Within rVV10, C9H9NO2 (P-1) is found to have an atomic volume of 9 Å³/atom. Experimentally, it has a volume of 9.22 Å³/atom (150 K, diffraction).

Mn<sub>2</sub>AgSbTe<sub>4</sub> (I-42m) was studied in HSE06 (remark: not the ground state), where its atomic volume equals 35 Å³/atom.

MnCr4Ir4 (Imm2) was studied in MACE-MPA-0 (machine-learned potential) (remark: not the ground state), where its atomic volume equals 13 Å³/atom.

Within r²SCAN, Pb<sub>3</sub>Sn<sub>5</sub>Si<sub>2</sub> (Imm2) is found to have an atomic volume of 34 Å³/atom.

Within SevenNet-l3i5 (machine-learned potential), manganese silicon nitride (MnSiN<sub>2</sub>) (R-3m) (remark: not the ground state; doubtful: it relaxed to a cell whose proportions differ from the given one's by over 8%) is found to have an atomic volume of 11 Å³/atom. Experiment gives MnSiN2 (Pna21) a volume of 10.83 Å³/atom (diffraction).

delafossite cuprous aluminate (R-3m) (uniaxial [0001] strain of +1%) was studied in r²SCAN, where its atomic volume equals 10 Å³/atom. Experimentally, unstrained CuAlO2 (R-3m) has a volume of 10.04 Å³/atom (diffraction).

Within r2SCAN+rVV10, TaTiMoPd (P4mm) is found to have an atomic volume of 16 Å³/atom.

Within r²SCAN, Ga<sub>2</sub>Ni<sub>2</sub>Sr (P4/nmm) is found to have an atomic volume of 18 Å³/atom.

Al<sub>3</sub>GaP<sub>3</sub>As (Pm) was studied in PET-OMat-S (machine-learned potential), where its atomic volume equals 22 Å³/atom.

Cr<sub>2</sub>B<sub>3</sub> (Cmcm) was studied in r²SCAN, where its atomic volume equals 8 Å³/atom. When it is measured, the volume is 8.10 Å³/atom (diffraction).

Within PET-OMAD-S (machine-learned potential), PbTlSbBr<sub>6</sub> (P312) is found to have an atomic volume of 37 Å³/atom.

SnInAu<sub>2</sub> (P4/mmm) was studied in HSE12s, where its atomic volume equals 21 Å³/atom.

Within Tersoff (force field), Ge<sub>7</sub>Si (P-4m2) (uniaxial [100] strain of -1%) is found to have an atomic volume of 22 Å³/atom.

Within r²SCAN, BeCd<sub>5</sub>SSe<sub>5</sub> (P3m1) is found to have an atomic volume of 27 Å³/atom.

NiPt<sub>2</sub>Ti<sub>3</sub> (P2<sub>1</sub>/m) was studied in HSE06 (remark: doubtful: it relaxed to a cell whose proportions differ from the given one's by over 8%), where its atomic volume equals 15 Å³/atom.

Within r²SCAN, Ag<sub>4</sub>ZnMgSi<sub>2</sub>S<sub>8</sub> (Amm2) is found to have an atomic volume of 21 Å³/atom.

CuNi2AuIn2 (Cmmm) was studied in r²SCAN, where its atomic volume equals 17 Å³/atom.

Ni<sub>3</sub>O<sub>4</sub> (Cmmm) (biaxially strained by -1.5% in the (001) plane) was studied in GGA-PBEsol, where its atomic volume equals 9 Å³/atom.

Ti2PtSe6 (C2/m) (at 4.5 GPa) was studied in HSE06+D3(BJ), where its atomic volume equals 19 Å³/atom.

MoTi<sub>2</sub>Ge<sub>2</sub> (P4/mbm) was studied in PET-OMAD-S (machine-learned potential), where its atomic volume equals 15 Å³/atom.

Within r²SCAN, Y<sub>4</sub>AsSb<sub>2</sub>Se (Imma) (ordered Imma structure with 62% unlike-atom pairs) is found to have an atomic volume of 27 Å³/atom.

3R-Lu<sub>2</sub>CCl<sub>2</sub> (pressure: 1 GPa) was studied in PET-MAD-S 1.6+D3(BJ) (machine-learned potential), where its atomic volume equals 20 Å³/atom.

Within r²SCAN, ZnPbSSe (R3m) is found to have an atomic volume of 28 Å³/atom.

Al<sub>5</sub>Rh<sub>4</sub>Ti (P4/mmm) was studied in PET-OMat-S (machine-learned potential), where its atomic volume equals 14 Å³/atom.

Within r2SCAN+D3(BJ)-ATM, GaInCd<sub>2</sub>Ag<sub>2</sub> (Pm) (biaxially strained by +3.6% in the (001) plane) is found to have an atomic volume of 20 Å³/atom.

Within PET-OMat-S (machine-learned potential), Ni<sub>3</sub>Co<sub>4</sub>Pt (P3m1) is found to have an atomic volume of 12 Å³/atom.

InPt<sub>4</sub> (Imma) was studied in HSE03, where its atomic volume equals 16 Å³/atom.

NaSbO2 (C2/c) was studied in GGA-PBEsol, where its atomic volume equals 15 Å³/atom.

Within r²SCAN, Al7As4Sb3 (R3) is found to have an atomic volume of 26 Å³/atom.

Within PET-MAD-S 1.6 (machine-learned potential), InAs (Cmcm) (remark: doubtful) is found to have an atomic volume of 24 Å³/atom. Measurements on InAs (F-43m) find a volume of 27.79 Å³/atom (diffraction).

Within optB88-vdW, HgCu<sub>2</sub>SiO<sub>4</sub> (Pmn2<sub>1</sub>) (uniaxial [010] strain of -0.75%) is found to have an atomic volume of 12 Å³/atom.

Within GGA-PBEsol, Ir<sub>3</sub>NbV<sub>2</sub> (P4/mmm) is found to have an atomic volume of 14 Å³/atom.